Calculated properties

We ran DFT-r2SCAN on delafossite LuAgO2 and found that its calculated band gap is 2.48 eV.

Experiment gives SrCo2Al9 (P6/mmm) a band gap of 0 eV (a metal, no gap). When hexagonal SrCo2Al9 (P6/mmm) is calculated with DFT-r2SCAN, the calculated band gap is 0.00 eV.

When tetragonal Mg2ZnBeSe4 (I-4) is calculated with DFT-HSE06, the calculated band gap is 3.52 eV.

We ran DFT-HSE06 on orthorhombic K2AuBi (Cmcm) and found that its calculated band gap is 1.45 eV.